Task: estimate the HSE06@PBE result for tetragonal NaAgS (I4/mmm).
Answer: calculated minimum direct band gap 3.538 eV

Q: What does GW (G0W0@PBE) give for monoclinic Ga$_{3}$AlP$_{3}$As (Cm)?
A: The calculated minimum direct band gap is 2.407 eV.

Task: estimate the PBE0@PBE result for rhombohedral In$_{2}$TeSe (R3m) (at 4 GPa).
Answer: calculated minimum direct band gap 1.166 eV

Q: What does GW (G0W0@PBE) give for CaMgTe2 (P3m1) (+3.6% biaxial strain in the (0001) plane)?
A: The calculated minimum direct band gap is 3.038 eV.

Q: What does hybrid DFT (HSE06) give for trigonal Hf$_{2}$SSe$_{3}$ (P3m1) (+1.2% uniaxial strain along [11-20])?
A: The calculated minimum direct band gap is 1.904 eV.
In experiments on unstrained Hf2SSe3 (alloy, P-3m1), the band gap is 1.35 eV (300 K, optical absorption edge).

Q: What does HSE06@PBE give for monoclinic dialuminum tritelluride (Al$_{2}$Te$_{3}$) (Cc)?
A: The calculated minimum direct band gap is 2.076 eV.
Experimentally, Al2Te3 (hexagonal, P63mc) has a band gap of 2.3 eV.

Q: What does GW (G0W0@LDA) give for wurtzite aluminium nitride (+3.6% shear strain between [0001] and [1-100])?
A: The calculated minimum direct band gap is 5.628 eV.
In the lab, unstrained AlN (wurtzite, P63mc) shows a band gap of 6.2 eV (298 K).

Task: estimate the DFT (PBEsol) result for monoclinic cesium strontium chloride (CsSrCl$_{3}$) (Cm).
Answer: calculated minimum direct band gap 5.151 eV